[HSE06@PBE] GeTaNbO6 (P42nm): calculated energy gap = 2.0 eV
[revPBE] ZrTi4N5 (I4/m) (remark: doubtful: it includes the strain energy of another functional's geometry): enthalpy of formation = -1.7 eV atom⁻¹
[r²SCAN] SrCa2P2O8 (R-3m, no. 166): electron band mass = 1.49 m₀
[GGA-PBEsol] HfSrO3 (Pm-3m, no. 221), on the lattice of SrRuO3: bulk modulus K = 310 GPa
[rev-vdW-DF2] hexagonal-diamond Ge (remark: without LO-TO splitting): highest optical phonon frequency at Γ = 277 1/cm [observed: highest zone-centre phonon = 299 cm⁻¹ (4-layer polytype, powder, Raman)]
[SevenNet-l3i5 (machine-learned potential)] ZnMg10As (Amm2, no. 38) (remark: doubtful: it relaxed to a cell whose proportions differ from the given one's by over 8%): frequency of the lowest Γ-point optical mode (negative values denote imaginary frequencies) = 40.26 1/cm
[r²SCAN] ordered W0.75Mo0.25O3 (I4mm, no. 107), -0.8% uniaxial strain along [110]: average lateral strain = 0.298 %
[GGA-PBEsol] BAlAsBi (P3m1) (remark: doubtful: the gap is so narrow that the bands may be crossed or inverted): calculated lowest direct bandgap = 0.068 eV
[DFT-LDA] ordered Si0.75Sn0.25 (P-4m2, no. 115), +0.8% biaxial strain in the (001) plane: volume = 23 Å3/atom
[revPBE] SnHfO4 (P-4m2, no. 115): calculated lowest direct bandgap = 1.978 eV
[GGA-PBE] TaLi2AsO6 (R3, no. 146), -1.2% biaxial strain in the (0001) plane: volume = 10 Å3/atom
[GGA-PBEsol] Zr2Al2O7 (C2/m, no. 12): calculated energy gap = 3.5 eV
[PET-OMAD-S (machine-learned potential)] Mo2W (P-3m1, no. 164), +2.4% uniaxial strain along [0001]: strain-induced change in total energy = 6.321 meV atom⁻¹, uniaxial stress (tension positive) = 5.258 GPa
[PET-MAD-S 1.6 (machine-learned potential)] Hg2CuZr (F-43m, no. 216), +1% biaxial strain in the (001) plane: strain-induced change in total energy = 0.666 meV atom⁻¹, direction-averaged in-plane stress σ_ip (positive for tension) = 0.543 GPa
[LDA (VWN)] AlNbC2 (P3m1, no. 156): D(E) averaged from about 0.2 eV below to about 0.2 eV above E_F = 0.165 states/eV per atom, ⟨v_F⟩ = 4.097 10⁵ m/s
[r²SCAN] PtVSi (F-43m, no. 216) (remark: doubtful: it includes the strain energy of another functional's geometry): enthalpy of formation = -0.6 eV atom⁻¹